* Ca2Cu5Ga5 (Pmmm): r²SCAN ⟨q_Bader⟩(Ca) 1.37 e, ⟨q_Bader⟩(Cu) -0.38 e, ⟨q_Bader⟩(Ga) -0.17 e
* Tb3SiBr3 (I4132): r2SCAN+rVV10 volume-specific absorption cross-section σ_abs/V of a small sphere in H₂O (400–700 nm) 19 μm²/μm³, volume-specific absorption cross-section σ_abs/V of a small sphere in H₂O (700–1350 nm) 14 μm²/μm³
* Hf2TiNi2Rh2As4 (Pm): r²SCAN atomic volume 16.1 Å3/atom
* NaPbMnBr5 (C2/c): r2SCAN+U+rVV10 Mn spin moment magnitude (with SOC) 4.42 μ_B
* YSb2 (C2/m): r2SCAN+rVV10 principal EFG component Vzz at the Y site 1.83 ×10²¹ V/m², quadrupole asymmetry parameter for yttrium 0.69
* Cu2B2SeS3 (C2): r²SCAN elastic stiffness constant C44 82.8 GPa, elastic stiffness constant C55 54.9 GPa, elastic stiffness constant C66 85.0 GPa, elastic stiffness constant C15 -23.2 GPa, elastic stiffness constant C25 1.7 GPa, elastic stiffness constant C35 16.2 GPa
* MnGeOTe (P21/m): r²SCAN atomic volume 19.1 Å3/atom
* C14H14O2S2 (C2/c): r2SCAN+rVV10 shifted to the HSE06 gap long-wavelength index of refraction 1.85, electronic dielectric constant 3.42, refractive index at a wavelength of 589 nm 1.91, birefringence in the long-wavelength limit 0.363, Δn at 589 nm 0.447, νd 17
* Sr2Pd2Ga (Fdd2): r²SCAN Fermi-level density of states 0.52 per eV per atom
* CsNaPuF6 (P-31c): r²SCAN atomic volume 22.2 Å3/atom
* C8H6N4OS (P-1): r2SCAN+rVV10 atomic volume 10.6 Å3/atom; vs expt.: volume = 11.24 Å³/atom (293 K, diffraction)
* SmRe2 (P63/mmc): r²SCAN shear modulus μ 31.7 GPa, Young's modulus 90.4 GPa, Poisson coefficient 0.43, density 15.2 g/cm3, modulus of hydrostatic compression 203 GPa, universal anisotropy index A^U 1.2